According to SevenNet-0 (machine-learned potential), MgInBr2Cl in P4/mmm (+1% uniaxial strain along [110]) has a mean atomic volume of 28.7 Å³/atom.
At the r²SCAN level, GaSc2N3 in Immm, #71 shows a mean atomic volume of 10.9 Å³/atom.
According to GGA-PBEsol, HfCrAs2 in P-3m1, #164 (biaxially strained by -2% in the (0001) plane) has a mean atomic volume of 17.2 Å³/atom.
According to BLYP, cadmium carbodiimide in R-3m, #166 (-0.75% axial strain in the [11-20] direction) has a mean atomic volume of 14.2 Å³/atom. When unstrained CdCN2 (R-3m) is measured, the volume is 13.10 Å³/atom (diffraction).
According to PET-OMat-S+D3(BJ) (machine-learned potential), Ti2ZrS3H3Br3 in Cm, #8 has a mean atomic volume of 15.9 Å³/atom.
According to optB88-vdW, InAgTi4N2 in P-6m2, #187 has a mean atomic volume of 14.1 Å³/atom.
At the HSE12 level, MoCr2Nb2Ta in Cmmm, #65 shows a mean atomic volume of 15.3 Å³/atom.
At the rVV10 level, tin dibromide in C2/m, #12 (-0.75% axial strain in the [100] direction) shows a mean atomic volume of 32.0 Å³/atom.
At the r²SCAN level, anatase (titanium(IV) oxide) (+1.5% axial strain in the [110] direction) shows a mean atomic volume of 11.5 Å³/atom. Experiment gives unstrained TiO2 (I41/amd) a volume of 12.01 Å³/atom (diffraction).
According to AM05, BaAgSi3 in I4mm has a mean atomic volume of 20.4 Å³/atom.
According to DFT-LDA, ordered SnS0.4Te0.6 in Cm, #8 has a mean atomic volume of 27.5 Å³/atom.
At the DFT-LDA level, lithium zinc phosphide in F-43m, #216 shows a mean atomic volume of 14.7 Å³/atom. In the lab, it shows a volume of 16.08 Å³/atom (diffraction).
At the optB86b-vdW level, Al3BN2As2 in P3m1, #156 shows a mean atomic volume of 14.2 Å³/atom.
At the vdW-DF3-opt2 level, wurtzite beryllium selenide in P63mc, #186 shows a mean atomic volume of 17.1 Å³/atom.
According to MACE-MPA-0 (machine-learned potential), CuNi3 in I4/mmm, #139 has a mean atomic volume of 11.2 Å³/atom.
According to HSE12s, Hf2PbN in P63/mmc has a mean atomic volume of 17.2 Å³/atom.